First-principles data

## VNbSc₂O₈ (Amm2, No. 38)
HSE results
volume: 13.7 Å³ per atom

## K2Fe2AlGaH12 (C2)
r²SCAN results
volume: 10.4 Å³ per atom

## GaAlAu₆Sr₄ (Fmm2, No. 42)
HSE12s results
volume: 25.9 Å³ per atom

## SnPbO₃ (P4mm, No. 99)
TPSS results
volume: 13.9 Å³ per atom
lab value: SnPbO3 (Fd-3m): volume = 15.39 Å³/atom (diffraction)

## RbTe (P-62m)
vdW-DF2 results
volume: 50.9 Å³ per atom

## Al₈Pt₂RhCo₃ (Cm, No. 8)
HSE results
volume: 13.6 Å³ per atom

## YPd6Bi (P4/mmm)
BEEF-vdW results
volume: 18.1 Å³ per atom

## CrHfP (P6̄2m, No. 189)
MACE-MPA-0 (machine-learned potential) results
volume: 14.3 Å³ per atom

## Ag₂GeS₃ (P2₁/c, No. 14)
MACE-MPA-0 (machine-learned potential) results
volume: 23.9 Å³ per atom
lab value: Ag2GeS3 (Cmc21): volume = 22.06 Å³/atom (diffraction)

## La2Pd2Te (P4/mbm)
MACE-MPA-0 (machine-learned potential) results
volume: 25.7 Å³ per atom

## Sn₂Al₂La₃ (Immm, No. 71)
GGA-PBEsol results
volume: 28.2 Å³ per atom

## In2PAs (P-6m2)
GGA-PBEsol results
volume: 21.7 Å³ per atom

## La₆Mg₄BC (C2/m, No. 12)
GGA-PBEsol results
volume: 27.5 Å³ per atom

## Y6Ag4AlGa (C2/m)
GGA-PBEsol results
volume: 22.9 Å³ per atom

## AgGeSiP₃ (P1, No. 1)
r²SCAN results
volume: 20.1 Å³ per atom

## HfTi3Ni2Si4 (Amm2)
GGA-PBEsol results
volume: 14.0 Å³ per atom

## PdCs₂S₂ (Immm, No. 71)
DFT-LDA results
volume: 26.8 Å³ per atom

## NbTi₂Ge (P2₁/m, No. 11)
GGA-PBEsol results
volume: 15.9 Å³ per atom

## Ag₄Sr₂TeS₃ (Amm2, No. 38)
GGA-PBEsol results
remark: doubtful: it relaxed to a cell whose proportions differ from the given one's by over 8%
volume: 22.1 Å³ per atom

## InAlSc₄Si₄ (P4/m, No. 83)
SevenNet-l3i5 (machine-learned potential) results
volume: 18.2 Å³ per atom

## KCs₃Te₂Cl₈I₄ (P4̄m2, No. 115)
WC results
volume: 35.7 Å³ per atom

## RuCaSr₂O₆ (Fm3̄m, No. 225)
r2SCAN+D3(BJ) results
remark: not the ground state
volume: 13.6 Å³ per atom

## Ba₂SiGeN₄ (I4̄, No. 82)
r²SCAN results
volume: 15.1 Å³ per atom

## Au₃Pt₂Cr₃ (Cmmm, No. 65)
r²SCAN results
remark: not the ground state
volume: 16.1 Å³ per atom

## CuNi₂Ti (P4/mmm, No. 123)
r²SCAN results
volume: 12.0 Å³ per atom

## Tl₂SrAs₂ (C2/m, No. 12)
r²SCAN results
volume: 30.3 Å³ per atom

## GaBNP (P3m1, No. 156)
PET-OMat-S (machine-learned potential) results
volume: 12.0 Å³ per atom

## SrCaZn2Cl8 (I-4)
PBEsol+D3(BJ) results
volume: 22.9 Å³ per atom

## BaVAs2O8 (C2/m)
CHGNet 0.3.0 (machine-learned potential) results
volume: 15.2 Å³ per atom
lab value: BaVAs2O8 (P21/c): volume = 13.99 Å³/atom (diffraction)

## AgPtMn₂ (F222, No. 22)
SevenNet-l3i5 (machine-learned potential) results
volume: 15.3 Å³ per atom

## AuAgN₂O₆ (P2, No. 3)
GGA-PBEsol results
volume: 13.2 Å³ per atom

## Ba2Lu2O5 (C2/m)
HSE results
volume: 18.1 Å³ per atom